First-principles data

Ga1 Ge1 Ni1 (F-43m) by r²SCAN → bulk modulus K 120 GPa
Pd15Se2 (P-4m2) by r2SCAN+rVV10 (remark: the magnetic order is undecided) → total magnetic moment per atom 0.21 μB/atom
Ag1 Mg23 O48 Tc1 W7 (P1) by r2SCANh → ΔHf -2.58 eV/atom
Bi12SnO19 (R3) by r2SCAN+rVV10 → G 35 GPa, elastic modulus (E) 84 GPa
Cd1 Cs1 Hf1 P1 Se2 (Cmcm) by r2SCAN+rVV10 → G 24 GPa, elastic modulus (E) 60 GPa
B4 Hg2 Ti3 (Immm), (001) facet by r²SCAN → specific surface energy 0.44 J/m²
LaPd11Ag24 (Cm) by r²SCAN → V/N 16.9 Å^3/atom
Cs1 Cu1 Hf1 S3 (Cmcm), (130) facet by r²SCAN → specific surface energy 0.40 J/m²
ScPt2Al (Fm-3m), (111) surface by r²SCAN → workfunction 4.62 eV
Au2Ir3Te9 (Cmcm) by RPBE (remark: on (001)) → potential of zero charge (RPBE) 0.14 V, double-layer capacitance (RPBE) 14.0 μF/cm²
ordered Ge0.5Si0.5 (P-6m2) by r²SCAN → V/N 21.4 Å^3/atom
Cd2 Ge1 Se3 Te1 (P1) by r2SCAN+rVV10 → V/N 28.1 Å^3/atom
Be1 Mg1 Te3 Zn1 (P6_1) by r2SCAN+rVV10 → total magnetic moment per atom 0.00 μB/atom
orthorhombic PdS2 by rev-vdW-DF2 → V/N 19.1 Å^3/atom; vs expt.: volume 18.99 Å³/atom (diffraction)
Al5 Re3 Sm4 (C222_1), (010) facet by PBEsol → specific surface energy 1.47 J/m²
Bi2 S1 Se2 (R-3m) by HSE06 with spin-orbit coupling → Eg,dir − Eg (HSE06+SOC) 0.00 eV, Eg(HSE06) − Eg(HSE06+SOC) 0.65 eV
Tl3ScIn2Se6 (C2/m) by HSE06 → theoretical band gap 0.40 eV
O1 Ti5 (C2/c), (11-1) facet by r²SCAN → specific surface energy 2.29 J/m²
Nb3 O20 Ru7 (P2/c) by r²SCAN (remark: the magnetic order is undecided) → largest local moment 0.71 μB, saturation magnetic polarisation Js 0.07 T, absolute spin polarisation at the Fermi level 6 %
Co1 Si1 Ti1 (Pnma) by r²SCAN → ΔHf -0.76 eV/atom
N4 Ra1 Si2 Sr1 (P2_1/c) by HSE06 → theoretical direct gap Eg^dir 3.74 eV
Nb1 Os1 Ta2 W5 (C2/m), (910) facet by r²SCAN → workfunction 4.72 eV
Cu4 S3 (P-3m1) by r²SCAN → V/N 16.2 Å^3/atom
C4 U1 Zr3 (I4/mmm), (100) facet by r²SCAN (remark: on (100), N next to Zr, H to C) → r2SCAN dissociative adsorption energy of NH3 (adjacent fragments) -0.73 eV
In4 Pt2 Th5 (Pbam) by r²SCAN → G 33 GPa, elastic modulus (E) 89 GPa
O5 V2 (Pnma) by r²SCAN → bulk modulus K 38 GPa; vs expt.: O5 V2 (Pmmn): bulk modulus 50 GPa
In1 S2 Y1 (R-3m) by HSE06 → V/N 25.8 Å^3/atom
MnAuTe4 (P2/m) by PBEsol → ΔHf -0.11 eV/atom
Pd1 Sn1 Te3 (R-3m), scheme: MBD-FI, parts: layers by HSE06+TS (on r2SCAN+rVV10's structures) → exfoliation energy per unit area (HSE06+TS-vdW) 30.8 meV Å⁻²
C2 Gd1 K1 O6 (R-3), (0001) facet by r²SCAN → specific surface energy 0.30 J/m²
Rb1 S32 Sc13 Ti6 (P2/m) by PBEsol → ρ 2.66 g/cm3, energy above the convex hull of competing phases 29 meV atom⁻¹
CoNiSi4 (R-3m) by r²SCAN → total magnetic moment per atom 0.00 μB/atom